| Formula | Symmetry | Case | Method | Remark | Result |
|---|---|---|---|---|---|
| Sb16Se21S3 | P-1 | interstitial Li | the study of a defect (r2SCAN+rVV10, against HSE06's band edges) | - | defect's formation energy in mid-gap, under the growth that favours it 0.41 eV; interstitial's formation energy in mid-gap, from its element -1.69 eV |
| Mn(BF4)F | Pnma | - | r2SCAN+U | - | volume 13.1 Å³/atom |
| C15 CaAl2 | Fd-3m | (100) surface | DFT-r2SCAN | - | work function 3.29 eV |
| Ca3TeO6 | R-3, No. 148 | - | r2SCAN+rVV10 | - | calculated band gap 3.85 eV |
| Nb4SiC2 | Cmcm | (130) surface | DFT-r2SCAN | on (130), next to Nb | barrier to splitting adsorbed H2O in r2SCAN 0.42 eV; energy of H2O's fragments side by side in r2SCAN -2.13 eV; transition-state energy for splitting H2O in r2SCAN -0.339 eV |
| Zr4TaAl3 | I4/mcm, No. 140 | - | DFT-PBEsol | - | bulk modulus 121 GPa |
| La3Mg3Ru2 | P4/mmm, No. 123 | - | DFT-r2SCAN | - | net moment 0.00 μB/atom |
| Sc5Pb3 | P63/mcm | (10-12) surface | DFT-r2SCAN | - | work function 3.81 eV |
| MgAlON | Pca21, No. 29 | - | a hybrid's calculation of manganese's light (HSE06 ΔSCF on r2SCAN+U's structure, scaled to measurement) | - | energy of Mn²⁺'s emission 2.236 eV |
| Sr2Ca2N3 | C2/m | - | DFT-r2SCAN | - | net moment 0.00 μB/atom |
| Sr16V7MoO32 | P-1, No. 2 | - | r2SCAN+U | - | density 5.25 g/cm³; energy above competing phases 2 meV/atom |
| MnP4O11 | P21/c, No. 14 | face: (0 1 0) | r2SCAN+U | - | overpotential of oxygen evolution 1.01 V; free energy of the step from OH to O 2.24 eV; free energy of adsorbed OH 1.50 eV |